When PbO (Pbcm) is measured, the volume is 19.22 Å³/atom (diffraction). At the r2SCAN+D3(BJ) level, β-PbO [Pbcm] shows a V/N of 19 Å³/atom. At the r2SCAN+rVV10 level, Fe2Pt2PdNi2 [C2/m] (remark: doubtful: it includes the strain energy of another functional's geometry) shows a ΔHf of -0.2 eV/atom. At the GGA-PBEsol level, Ti4CoAg3 [P4/mmm] (remark: doubtful: it relaxed to a cell whose proportions differ from the given one's by over 8%) shows a computed energy band gap of 0.0 eV. At the HISS level, a Pt atom occupying an Al lattice site (site 4 of 5) in TiAl3 [I4/mmm] (4.17% Pt doping) shows an average DOS within approximately ±0.4 eV of the Fermi level of 0.319 states/eV per atom. According to HISS, an Ir atom occupying a Cu lattice site in triclinic CuWO4 (1 of 4 replaced) (remark: not the ground state) has a total magnetization of the cell of 2 μB and a largest on-site spin moment of 0.843 μB. According to r2SCAN+D3(BJ), a neutral In vacancy in Sc2InGaN4 [Pmmm] (32-atom cell, from the pure elements) has an E_form of 4.3 eV. At the HSE level, Ru5Pt3Al8 [Pm-3m] (remark: doubtful) shows an average DOS within approximately ±0.4 eV of the Fermi level of 0.134 states/eV per atom. According to HSE, a (010)-oriented surface of Pt5Al [Cmmm] (thickness t = 17.5 Å) (remark: doubtful: it includes the strain energy of another functional's geometry) has a surface energy of 1.8 J/m^2. In the lab, ZnGeP2 (I-42d) shows a hole mass of 0.5 m_e (260 to 430 K, transport). At the GLLB-SC level, ZnGeP2 [C2] shows a harmonic average of the effective mass of holes over crystal directions of 0.190 m_e. According to GGA-PBEsol, a (100)-oriented surface of YZrBi [P4/nmm] (thickness t = 6.5 Å) has an electron work function of 3.7 eV. At the HSEsol level, a Se atom occupying a P lattice site in In2PSb [P3m1] (1 of 9 replaced) shows an average DOS within approximately ±0.4 eV of the Fermi level of 0.121 states/eV per atom. According to QSGW, B4AsP3 [P-43m] has a threshold energy for strong absorption (10 per micrometer) of 4.258 eV, a reflectivity R(λ = 589 nm) of 25.11 %, a n at 589 nm of 3.009, an optical constant k at λ = 589 nm of 0.004, a n at 193 nm of 5.075 and an optical constant k at λ = 193 nm of 1.926. At the BEEF-vdW level, a Ni atom occupying a Pt lattice site in fluorite-type PtSn2 (1 of 8 replaced) shows an average DOS within approximately ±0.4 eV of the Fermi level of 0.414 states/eV per atom. According to SevenNet-l3i5 (machine-learned potential), CuSn2GaO4 [C2/m] has a ΔHf of -1.2 eV/atom. According to HISS, a neutral Mg vacancy in a sheet of Mg2MnI6 (36-atom simulation cell) has a computed widest gap in the density of states around EF of 3.785 eV, a computed ε(lowest unoccupied) − ε(highest occupied) of 0.044 eV, a total magnetization of the cell of 18 μB and a largest on-site spin moment of 4.736 μB. At the rSCAN level, a neutral P vacancy (next to 4 B) in AlB2P3 [Pmm2] (48-atom simulation cell) shows a computed widest gap in the density of states around EF of 0.372 eV and a computed ε(lowest unoccupied) − ε(highest occupied) of 0.000 eV. According to GGA-PBEsol, Co2C [Pnnm] has an average DOS within approximately ±0.4 eV of the Fermi level of 1.029 states/eV per atom. According to mBEEF, a (010)-oriented surface of MgCdSSe [Pm] (thickness t = 14.6 Å) has an electron affinity χ of 3.8 eV. At the r2SCAN+D3(BJ) level, a Br atom occupying a Se lattice site (site 2 of 3) in HfSnSSe3 [P1] (1 of 18 replaced) shows a computed widest gap in the density of states around EF of 0.634 eV and a computed ε(lowest unoccupied) − ε(highest occupied) of 0.000 eV. At the r²SCAN level, a neutral Nb vacancy (site 3 of 3) in TaNb5C3 [R3] (36-atom cell) shows an average DOS within approximately ±0.4 eV of the Fermi level of 0.489 states/eV per atom. At the AM05 level, a neutral Ge vacancy (site 5 of 8) in Ge4Si [Cm] (50-atom simulation cell) shows a computed ε(lowest unoccupied) − ε(highest occupied) of 0.000 eV. According to HSE, a Cu atom occupying a Be lattice site (site 2 of 2) in Be2SnSiAs4 [I-4] (1 of 10 replaced) has a computed widest gap in the density of states around EF of 1.228 eV and a computed ε(lowest unoccupied) − ε(highest occupied) of 0.000 eV. When In2O3 (R-3c) is measured, the volume is 12.61 Å³/atom (diffraction). According to MACE-MPA-0 (machine-learned potential), corundum-type In2O3 has a V/N of 13 Å³/atom. According to r²SCAN, P substituting for S (next to 3 Cd and 1 Zn) in MgCdZn2S4 [P3m1] (6.25% P) has an a-axis lattice constant of 3.920 Å, a lattice parameter c of 13.05 Å, an average distance from the dopant site to its 4 nearest neighbors of 2.433 Å and a volumetric strain based on volume per atom of -0.053 %. According to LDA, a neutral Rh antisite on the Ce site in Ce4Rh12Si [Im-3m] (34-atom simulation cell) has an average DOS within approximately ±0.4 eV of the Fermi level of 1.126 states/eV per atom. At the r2SCAN+rVV10 level, a neutral Sc vacancy (7-fold site) in Sc3Ge4 [Cmcm] (scandium-rich, 42 atoms/cell) shows an E_form of 3.5 eV. According to BEEF-vdW, a neutral Sr vacancy in SrIn5 [P6/mmm] (36-atom cell) (remark: doubtful) has an average DOS within approximately ±0.4 eV of the Fermi level of 0.514 states/eV per atom. According to GGA-PBEsol, NaLiBa2Nb4O12 [I4/mmm] (remark: doubtful: the cell may not be fully relaxed) has a V/N of 13 Å³/atom. At the GGA-PBEsol level, Sc6Bi3Te2S [C2/m] shows a V/N of 24 Å³/atom. At the GGA-PBEsol level, a Pt atom occupying a Sn lattice site in stannite-type Ag2ZnSnS4 (1 of 4 replaced) (remark: doubtful) shows an energy of substitution of 2.0 eV. According to r²SCAN, the (10-11) surface of Y4RuIr2 [R-3m] (8.1 Å film) has a mean NN distance of 2.766 Å, a geometric slab thickness excluding atomic radii of 7.119 Å and a shortest interatomic distance of 2.668 Å. At the MS-PBEl level, a neutral Bi-on-P antisite in Ba5Bi2P [P-1] (32-atom cell, from the pure elements) (remark: doubtful: it includes the strain energy of another functional's geometry) shows an E_form of 0.8 eV.